First-principles data

* ordered W₀.₅Mo₀.₅Si₂ (C2/m, no. 12), (110) surface plane, 8.9 Å film: AM05 E_vac − EF 4.9 eV
* hieratite (potassium hexafluorosilicate), (110) surface plane, 11.7 Å film: r²SCAN calculated minimum direct band gap 7.777 eV; vs expt.: bulk K2SiF6 (Fm-3m): optical gap 9.6 eV (powder, 7.3 K, exciton peak in synchrotron VUV luminescence excitation spectrum)
* ordered Ga₀.₄Al₀.₆ (C2/m, no. 12), (010) surface plane, 5.9 Å film: r²SCAN (remark: doubtful) density of states N(E) averaged over approximately EF ± 0.2 eV 0.338 states/eV per atom
* indium gallium aluminum nitride (InGaAl₄N₆) (Cm, no. 8): PET-OMat-S (machine-learned potential) formation energy -1.0 eV atom⁻¹
* scandium copper silicide (ScCuSi) (P31m, no. 157), Ti atom occupying a Sc lattice site, 1 in 9: PBEsol substitution energy E_sub 0.5 eV
* Hf₃GeO₈ (P4̄3m, no. 215), neutral vacant Hf site, 24-atom cell: HSE06 calculated widest gap in the density of states around EF 3.932 eV, calculated gap between the highest occupied and lowest unoccupied levels 1.078 eV, net spin magnetic moment per cell 4 Bohr magnetons, maximum site-projected spin moment 0.667 Bohr magnetons
* CrGaS₂Br₂ (Pmm2, no. 25), free-standing 2D crystal, 1 layer: PBE (remark: doubtful: it includes the strain energy of another functional's geometry) formation energy -0.8 eV atom⁻¹
* ordered Ge₀.₂₅Si₀.₇₅ (R3m, no. 160), (112̄0) surface plane, 7.8 Å film, hydrogen-capped: BLYP (remark: doubtful: it includes the strain energy of another functional's geometry) excess energy per unit surface area vs. the bulk and free H₂ molecules -0.027 J m⁻²
* H4NBr (P-43m), (110) surface, 8.4 Å film: PBE+D3 conduction band minimum below the vacuum level 1.5 eV
* orthorhombic PtSi (Pnma), (001) surface, 12.0 Å film: PBE surface formation energy 1.4 J m⁻²
* H₂MnO₂ (C2/m, no. 12): LDA+U calculated widest gap in the density of states around EF 1.711 eV, calculated gap between the highest occupied and lowest unoccupied levels 1.711 eV
* GeAsSe, neutral vacant Ge site (site 1 of 2) in a sheet, 24-atom cell: HSEsol conduction band minimum below the vacuum level 4.1 eV
* Co-Pd compound Co₂Pd (Immm, no. 71), Ni atom occupying a Co lattice site, 25% Ni: PBE density of states N(E) averaged over approximately EF ± 0.4 eV 1.028 states/eV per atom, spin polarization ratio near the Fermi energy -67.35 %, net spin magnetic moment per cell 6.688 Bohr magnetons, maximum site-projected spin moment 1.891 Bohr magnetons
* KCrAs2S7 (C2), Br substituting for S (site 1 of 4), 1 in 21: r²SCAN+rVV10 net spin magnetic moment per cell 8 Bohr magnetons, maximum site-projected spin moment 2.852 Bohr magnetons
* Hg5Se2Te3 (C2), (100) surface, 20.5 Å film: PBE conduction band minimum below the vacuum level 5.2 eV
* rock-salt silver chloride (Fm3̄m, no. 225), S atom occupying a Cl lattice site, 1 in 16: PBE length of lattice vector a 5.626 Å, average bond length at the dopant site (6 nearest neighbors) 2.553 Å, volume change per atom 0.847 %
* B₃PAsSb (P3m1, no. 156), (112̄0) surface plane, 3.4 Å film: WC ionization potential 5.3 eV
* WSSe (P3̄m1, no. 164), free-standing 2D crystal, 4 layers: PET-MAD-S 1.6+D3(BJ) (machine-learned potential) energy of cleavage 0.5 J m⁻²
* WC-type NbN (P-6m2), C substituting for N, under -0.5% of biaxial strain in the (0001) plane, 5.56% C: r²SCAN density of states N(E) averaged over approximately EF ± 0.4 eV 0.164 states/eV per atom
* Ba₄In₂S₅Te₂ (P4/mbm, no. 127): PET-OMat-S (machine-learned potential) cell volume per atom 31 Å^3/atom
* Ni-Sn compound Ni₃Sn₄ (C2/m, no. 12), (001) surface plane, 14.9 Å film: LDA E_vac − EF 4.6 eV
* B2SbAs (P-4m2), Ge substituting for As, 10% Ge: PBE length of lattice vector a 3.569 Å, lattice constant c 5.064 Å, average bond length at the dopant site (4 nearest neighbors) 2.138 Å, volume change per atom -0.042 %
* Li-Pt-Cd compound LiPt₆Cd (P4/mmm, no. 123): PBEsol length of lattice vector a 3.905 Å, lattice constant c 7.813 Å, mass density 17.97 g cm⁻³, average nearest-neighbour interatomic distance 2.715 Å, average distance between Pt and its 12 nearest neighbours 2.762 Å
* MgZn4S4Se (R3m), (11-20) surface, 7.8 Å film: PBE ionization potential 6.2 eV
* Fe-Ni compound Fe₂Ni₃, slab model of the (100) surface, about 7 Å thick ({211} on the underlying cubic axes), with Pd for the outermost Ni: PBE magnetic moment per atom 1.5 μB/atom
* barium lead zirconium oxide (BaPbZr₂O₆) (Amm2, no. 38), neutral vacant O site (3-fold site), 30-atom cell: HSE06@PBE calculated widest gap in the density of states around EF 2.216 eV, calculated gap between the highest occupied and lowest unoccupied levels 1.342 eV
* Cs2TaCl6 (Fm-3m), Bi substituting for Ta, 1 in 4: r²SCAN length of lattice vector a 10.46 Å, average bond length at the dopant site (6 nearest neighbors) 2.715 Å, volume change per atom 2.871 %
* Pb₄C₃Ge (P4̄m2, no. 115), neutral vacant Pb site (next to 4 C), 32-atom cell, from the pure elements: PBEsol defect formation enthalpy ΔHf 3.9 eV
* RbK3Bi8 (P-4m2): PET-MAD-S 1.6 (machine-learned potential) formation energy -0.4 eV atom⁻¹
* WC-type MoN (P-6m2), (11-20) surface, 8.6 Å film: PBEsol density of states N(E) averaged over approximately EF ± 0.2 eV 0.635 states/eV per atom
* potassium iron chloride (KFeCl₃) (Pnma, no. 62), (001) surface plane, 14.2 Å film: PET-OMat-S (machine-learned potential) surface formation energy 0.2 J m⁻²
* ordered Sc₀.₅Al₀.₅N (P3m1, no. 156), (112̄0) surface plane, 8.3 Å film: PBEsol calculated minimum direct band gap 2.242 eV